Calculated properties

| formula | space group | case | functional | remark | result | measured |
|---|---|---|---|---|---|---|
| rhombohedral Ga2Na2S3Se | R3m | - | rVV10 | - | density of states within about 0.2 eV of the Fermi level 0.771 states/eV per atom | - |
| Ba2IrO4 | I4/mmm | +1.2% shear strain between [100] and [001] | optB88-vdW | - | density of states within about 0.2 eV of the Fermi level 0.565 states/eV per atom; energy relative to the unstrained cell 0.283 meV/atom; shear stress 0.512 GPa | - |
| AgLaYAl | F-43m | on the lattice of MgLaYAl | AM05 | - | density of states within about 0.2 eV of the Fermi level 1.062 states/eV per atom; mean Fermi velocity 2.017 10⁵ m/s | - |
| rhombohedral Al4N2PAs | R3m | - | r²SCAN+SOC | - | density of states within about 0.2 eV of the Fermi level 0.073 states/eV per atom | - |
| ScSbSe | P4/nmm | +4.5% uniaxial strain along [001] | v2-sregTM | - | density of states within about 0.2 eV of the Fermi level 0.431 states/eV per atom | - |
| tetragonal Al2Ta3 | P4/mbm | - | r²SCAN+rVV10 | - | density of states within about 0.2 eV of the Fermi level 0.278 states/eV per atom | - |
| tetragonal RuSrP | P4/nmm | -0.8% biaxial strain in the (001) plane | SCAN | - | density of states within about 0.2 eV of the Fermi level 0.506 states/eV per atom | - |
| LaY2NC2 | P-3m1 | -2% biaxial strain in the (0001) plane | r²SCAN-L | - | density of states within about 0.2 eV of the Fermi level 1.080 states/eV per atom; energy relative to the unstrained cell 11.13 meV/atom; mean in-plane stress, positive in tension -5.070 GPa | - |
| hexagonal Si2CGe | P6_3mc | -2.25% biaxial strain in the (0001) plane | rMGGAC | - | density of states within about 0.2 eV of the Fermi level 0.161 states/eV per atom | - |
| tetragonal ZnIr2V | P4/mmm | +2% biaxial strain in the (001) plane | vdW-DF-C09 | - | density of states within about 0.2 eV of the Fermi level 0.801 states/eV per atom; mean Fermi velocity 4.481 10⁵ m/s | - |
| rhombohedral Ag4CaP2 | R-3m | - | LDA | - | density of states within about 0.2 eV of the Fermi level 0.116 states/eV per atom | - |
| rhombohedral Mo3W4 | R-3m | - | PBEsol | - | density of states within about 0.2 eV of the Fermi level 0.505 states/eV per atom; shear modulus (Hill average) 146.6 GPa; Young's modulus (Hill average) 379.3 GPa; elastic constant C11 493.9 GPa; elastic constant C12 202.8 GPa; elastic constant C13 218.1 GPa | - |
| tetragonal Ag4Au | I4/m | at 5 GPa | r²SCAN+SOC | - | density of states within about 0.2 eV of the Fermi level 0.246 states/eV per atom | - |
| ScZrNi2 | P4/mmm | on the lattice of ScZrRu2 | r²SCAN+rVV10 | - | density of states within about 0.2 eV of the Fermi level 0.859 states/eV per atom; mean Fermi velocity 4.176 10⁵ m/s | - |
| rhombohedral IrPbF6 | R-3 | - | vdW-DF-cx | - | density of states within about 0.2 eV of the Fermi level 0.844 states/eV per atom; spin polarisation near the Fermi level -87.46 %; largest spin moment on one atom 0.629 μB | - |
| tetragonal SnNiCa | P4/nmm | on the lattice of CaNiGe | PBEsol | - | density of states within about 0.2 eV of the Fermi level 0.688 states/eV per atom | - |
| cubic AlAu2Zr | Fm-3m | - | HSE06 | - | density of states within about 0.2 eV of the Fermi level 0.287 states/eV per atom; mean Fermi velocity 8.177 10⁵ m/s | - |
| tetragonal AlGaSc | P4/nmm | - | LAK | - | density of states within about 0.2 eV of the Fermi level 0.563 states/eV per atom | - |
| L12 Fe3Ge | - | - | r²SCAN+SOC | - | density of states within about 0.2 eV of the Fermi level 0.384 states/eV per atom; largest spin moment on one atom 2.710 μB; largest orbital moment on one atom, in size 0.051 μB | ordered moment 2.2 μB (for Fe, magnetization and Mossbauer spectroscopy) |
| tetragonal ordered Sn0.5Si0.5P | I-42d | - | r²SCAN+SOC | - | density of states within about 0.2 eV of the Fermi level 0.123 states/eV per atom | - |
| tetragonal Pt2CoCr | P4/mmm | - | HSE06 | doubtful: the cell isn't fully relaxed | density of states within about 0.2 eV of the Fermi level 0.466 states/eV per atom; spin polarisation near the Fermi level 21.68 %; largest spin moment on one atom 3.484 μB | - |
| tetragonal In4AgAu | P4/mmm | - | WC | - | density of states within about 0.2 eV of the Fermi level 0.353 states/eV per atom | - |
| orthorhombic In4Cu3 | Cmmm | - | OFR2 | - | density of states within about 0.2 eV of the Fermi level 0.324 states/eV per atom | - |
| BaSrAg2Zn2 | P-3m1 | - | HSE06 | doubtful | density of states within about 0.2 eV of the Fermi level 0.559 states/eV per atom | - |
| hexagonal AlZnCu6 | P-6m2 | - | LDA | - | density of states within about 0.2 eV of the Fermi level 0.319 states/eV per atom | - |
| orthorhombic Mo7Nb | Cmmm | - | vdW-DF2 | - | density of states within about 0.2 eV of the Fermi level 0.600 states/eV per atom | - |
| tetragonal PbNi2Pt | I-4m2 | - | r²SCAN+rVV10 | - | density of states within about 0.2 eV of the Fermi level 0.777 states/eV per atom; mean Fermi velocity 3.699 10⁵ m/s | - |
| orthorhombic GaRu3Sc2 | Cmmm | - | PBEsol | - | density of states within about 0.2 eV of the Fermi level 0.870 states/eV per atom; shear modulus (Hill average) 70.12 GPa; Young's modulus (Hill average) 185.6 GPa; Drude plasma energy (mean over directions) 5.172 eV; resistivity times mean free path, ρλ (mean over directions) 8.652 10⁻¹⁶ Ω m²; Poisson's ratio (Hill average) 0.324 | - |
| B2 AlPt | Pm-3m | - | r2SCAN | - | density of states within about 0.2 eV of the Fermi level 0.316 states/eV per atom; mean Fermi velocity 9.963 10⁵ m/s | - |
| Ti6PdPt | Pm-3 | +2.25% biaxial strain in the (110) plane, other dimensions held | HSE06 | - | density of states within about 0.2 eV of the Fermi level 0.848 states/eV per atom; energy relative to the unstrained cell 16.61 meV/atom; mean in-plane stress, positive in tension 7.060 GPa | - |
| trigonal ditantalum silicide | P-3m1 | -3% biaxial strain in the (10-10) plane, other dimensions held | r2SCAN | - | density of states within about 0.2 eV of the Fermi level 0.360 states/eV per atom; mean Fermi velocity 5.680 10⁵ m/s; energy relative to the unstrained cell 43.38 meV/atom; mean in-plane stress, positive in tension -14.17 GPa | - |
| tetragonal zirconium monosulfide | P4/nmm | +1.6% biaxial strain in the (110) plane | rSCAN | - | density of states within about 0.2 eV of the Fermi level 0.670 states/eV per atom; energy relative to the unstrained cell 7.717 meV/atom; mean in-plane stress, positive in tension 4.123 GPa | - |